Computed values

Compound & Space group & System & Theory & Result & experimental value \\
\hline
cubic diamond (C) & - & (001) plane strained biaxially by +2%, remaining dimensions unchanged & PBEsol & static dielectric constant κ 5.9 & unstrained C (diamond, Fd-3m): static permittivity = 5.8 \\
MoSiAs & P4/nmm, No. 129 & - & r2SCAN+SOC & theoretical E$_g$ 0.00 eV & - \\
BaGaSnH & P3m1, No. 156 & - & PBEsol & density 5.834 g/cm^3; average nearest-neighbour interatomic distance 2.205 Å; lattice parameter a 4.533 Å; c lattice constant 5.227 Å; mean Ba-site bond distance (CN = 3) 2.655 Å & - \\
face-centered cubic Au & - & - & r²SCAN & volume 17.5 Å³ per atom & volume = 16.96 Å³/atom (diffraction) \\
Ga$_4$AsN$_3$ & P-43m, No. 215 & - & PBEsol & density 5.946 g/cm^3; average nearest-neighbour interatomic distance 2.053 Å; lattice parameter a 4.799 Å; mean bond length at the As site for 4-fold coordination 2.272 Å; mean bond length at the N site for 4-fold coordination 2.022 Å & - \\
half-Heusler LiZnAs & F-43m & -3% biaxial strain in the (001) plane & HSE06@PBE & theoretical direct gap E$_g$,dir 1.686 eV & unstrained LiZnAs (F-43m): band gap = 1.51 eV (300 K, optical absorption edge) \\
α-Ta$_2$C & P-3m1, No. 164 & - & PBEsol & volume 13.6 Å³ per atom & volume = 13.77 Å³/atom (293 K, diffraction) \\
AlBP$_2$ & R3m, No. 160 & +1% axial strain in the [11-20] direction & LDA & strain energy 0.891 meV per atom; σ (uniaxial, tension positive) 1.808 GPa & - \\